Calculated properties

Li3Sb (lithium antimonide) (Pm-3n) / optB88-vdW / calculated bandgap energy: 0.56 eV; vs experiment: Li3Sb (hexagonal, P63/mmc): band gap = 1.0 eV (n-type photocathode)
LaRu2Si2N (I4/mmm) / DFT-r2SCAN / lattice parameter a: 4.104 angstrom / c: 11.42 angstrom / density: 7.101 g/cc / mean nearest-neighbor separation: 2.131 angstrom / minimum distance from Si to its nearest neighbors: 1.735 angstrom / longest Si–neighbour distance in the first coordination sphere: 1.735 angstrom
BaAgGe3 (barium silver germanide) (I4mm) / DFT-PBEsol / E_f: -0.40 eV atom⁻¹
Ru (Fm-3m) / DFT (LDA) / electronic DOS in a window of about ±0.4 eV centered on the Fermi energy: 1.052 states/eV per atom
BTeTi2 (R-3m) / SCAN (remark: doubtful: it includes the strain energy of another functional's geometry) / E_f: -0.61 eV atom⁻¹
PbO2 (lead oxide) (I4_1/amd), (100) biaxial strain, ε = +1.5% / DFT-HSE06 / calculated bandgap energy: 0.46 eV; vs experiment: unstrained PbO2 (β, P42/mnm): optical gap = 1.7 eV
GaSe (gallium selenide) (C2/m) / r2SCAN+D3(BJ) / density: 5.018 g/cc / mean nearest-neighbor separation: 2.441 angstrom / mean interatomic distance between selenium and its 3 nearest neighbouring atoms: 2.458 angstrom; vs experiment: GaSe (phase not stated): density = 5040 kg/m³
SSc2Se2 (Immm) / MS2 (remark: doubtful: it includes the strain energy of another functional's geometry) / E_f: -1.89 eV atom⁻¹
HfS3Se5Sn3 (P3m1), under uniaxial strain of +0.5% in the [11-20] direction / SevenNet-0+D3(BJ) (machine-learned potential) / min. optical phonon freq. at Γ (imag. as negative): 12.49 1/cm
BaSr2Cu3O6 (C2/m) / DFT-r2SCAN / mean interatomic distance between strontium and its 8 nearest neighbouring atoms: 2.640 angstrom / mean interatomic distance between barium and its 8 nearest neighbouring atoms: 2.702 angstrom
BaSnO3 (R-3c) / MACE-MPA-0 (machine-learned potential) / atomic volume: 14.6 Å³/atom; vs experiment: BaSnO3 (Pm-3m): volume = 13.87 Å³/atom (diffraction)
EuScZn4 intermetallic (Pmmm) / DFT-PBEsol (remark: without LO-TO splitting) / highest phonon wavenumber at q = 0 (without LO–TO splitting): 221 1/cm